Simulation summary

At the MACE-MPA-0 (machine-learned potential) level, MgCd2HgTe4 (Cm) (-2.4% uniaxial strain along [001]) shows a volume of 36.1 Å³/atom. According to PBE+D3(BJ), trigonal Zn<sub>3</sub>In<sub>2</sub>S<sub>6</sub> (P3m1) (+3.6% (0001) biaxial strain) has a volume of 22.1 Å³/atom. Measurements on unstrained Zn3In2S6 (P3m1) find a volume of 22.29 Å³/atom (diffraction). At the PET-OMat-S (machine-learned potential) level, tetragonal NiPtAg<sub>2</sub>Ru<sub>4</sub> (P4/mmm) shows a volume of 14.8 Å³/atom. At the PBE+D3(BJ) level, cubic Cu (Fm-3m) (P = 7.5 GPa) shows a volume of 10.9 Å³/atom. Measurements on Cu (Fm-3m) at ambient pressure find a volume of 11.83 Å³/atom (diffraction).